Zr₅Al in Cmmm; DFT-PBEsol; volume 21.0 Å³/atom
KRhSe₂ in P3̄m1; DFT-HSE06; calculated smallest direct gap 2.125 eV
Ti₂Cd in I4/mmm, using the Ti₂Zn cell parameters; SCAN; density of states within about 0.2 eV of the Fermi level 0.807 states/eV per atom; mean Fermi velocity 3.049 10⁵ m/s
PbTiF₆ in Fm3̄m, ε_[001] = +3%, uniaxial; DFT-PBEsol (remark: without LO-TO splitting); top optical phonon 611 cm-1
WO₃ in Im3̄; HISS (remark: doubtful); volume 13.3 Å³/atom; vs lab value: WO3 (P21/c): volume 13.24 Å³/atom (diffraction)
CdPb₃SSeTe₂ in Cm; DFT (LDA); lowest optical phonon at the zone centre (negative if imaginary) 31.64 cm⁻¹
YScO₄ in Cm, P = 9 GPa; DFT-r2SCAN; calculated smallest direct gap 4.312 eV
In₃Ge in I4/mmm; optB88-vdW; mean Fermi velocity 9.937 10⁵ m/s
Hf₂InN in P6₃/mmc; MS1; energy of formation -1.06 eV/atom
KMg4As3 in R-3m; PET-MAD-S 1.6 (machine-learned potential); lowest optical phonon at the zone centre (negative if imaginary) 70.36 cm⁻¹
NbMn4Cd in F-43m; MS-B86bl; net moment 0.56 μB/atom
MgRh₅ in P6̄2m; HSEsol; volume 13.5 Å³/atom